Calculated properties

According to optPBE-vdW, stannite Cu$_2$HgSnSe$_4$ has a volume of 26.1 Å³/atom. When it is measured, the volume is 24.25 Å³/atom (diffraction). According to r2SCAN+rVV10, Al1 Mo1 Ti3 W1 (I4/mmm, #139) has a volume of 15.9 Å³/atom. At the PET-OMAD-S (machine-learned potential) level, Au1 Mo1 (Pmmn, #59) shows a volume of 16.2 Å³/atom. At the PBEsol level, Sc4SnO8 (C2/m) shows a volume of 13.4 Å³/atom. At the HSE06 level, RuNiZnGa (F-43m) shows a volume of 12.7 Å³/atom. At the HSE06 level, Ba2 Ge1 Te4 (P2$_1$/m, #11) shows a volume of 38.7 Å³/atom. At the HISS level, bismuth antimonate (BiSbO$_4$) (I4$_1$/a, #88) shows a volume of 13.3 Å³/atom. In experiments on BiSbO4 (C2/c), the volume is 12.86 Å³/atom (293 K, diffraction). At the HSE06 level, yttrium monosilicide (YSi) (P2$_1$/m, #11) shows a volume of 21.5 Å³/atom. At the rev-vdW-DF2 level, Ge1 Mn2 (P6$_3$/mmc, #194) (ε$_{biax}$ = -0.5% in the (0001) plane) shows a volume of 12.4 Å³/atom. According to HSE06+D3, Hg2 S3 Se1 Te2 (Cm, #8) has a volume of 26.0 Å³/atom. At the optB86b-vdW level, LuAsO4 (I41/a) shows a volume of 11.4 Å³/atom. Measurements on LuAsO4 (I41/amd) find a volume of 12.53 Å³/atom (diffraction). According to r2SCAN+rVV10, boron monosulfide (BS) (P-3m1, #164) has a volume of 13.9 Å³/atom. According to LDA, InSbO3 (R3m) has a volume of 15.3 Å³/atom. At the SevenNet-0 (machine-learned potential) level, ScHfGe4 (Pm) shows a volume of 18.5 Å³/atom. At the PET-MAD-S 1.6 (machine-learned potential) level, Al1 As3 Ga3 N1 (Amm2, #38) shows a volume of 19.7 Å³/atom. At the rVV10 level, S8 Ta1 V2 W1 (P3m1, #156) shows a volume of 18.7 Å³/atom. According to LDA, Mg3 S4 Te2 Zn3 (P3m1, #156) (remark: doubtful: the cell isn't fully relaxed) has a volume of 23.4 Å³/atom. According to LDA, InSb (P4/nmm) has a volume of 27.0 Å³/atom. As measured, InSb (F-43m) has a volume of 33.98 Å³/atom (diffraction). At the SevenNet-l3i5 (machine-learned potential) level, Li3 P1 S3 (R3m, #160) shows a volume of 18.3 Å³/atom. At the r2SCAN level, Fe1 In1 Sc1 (I4mm, #107) (remark: doubtful) shows a volume of 18.5 Å³/atom. At the PBEsol level, Co2 Sn1 Zr2 (Cmmm, #65) shows a volume of 17.0 Å³/atom. According to optB88-vdW, Al1 Ga1 Ni1 Zn1 (F-43m, #216) has a volume of 14.0 Å³/atom. According to HSE12s, VTaGe4 (C2/m) has a volume of 15.1 Å³/atom. According to PBEsol, As1 La4 (Pm-3m, #221) has a volume of 37.9 Å³/atom. According to PET-MAD-S 1.6 (machine-learned potential), Ga1 In1 P3 Y1 (P6$_3$mc, #186) has a volume of 25.7 Å³/atom. According to MACE-MPA-0 (machine-learned potential), Cd1 Mg1 S4 Zn2 (Amm2, #38) has a volume of 22.3 Å³/atom. At the r2SCAN+D3(BJ) level, PdGeSe4 (P2/m) shows a volume of 22.4 Å³/atom. At the HSE06 level, Ag1 Sb2 Sn1 (P4mm, #99) shows a volume of 24.4 Å³/atom. According to PET-OMAD-S (machine-learned potential), C4 Sn3 Ti1 (P3m1, #156) has a volume of 15.2 Å³/atom. At the r2SCAN level, HgRhF6 (R-3) shows a volume of 14.0 Å³/atom. At the PBEsol+D3 level, Ba3 Ca1 H4 N4 (I4mm, #107) shows a volume of 15.4 Å³/atom. At the PBEsol level, Li2HgSiSe3Te (Cm) shows a volume of 24.9 Å³/atom.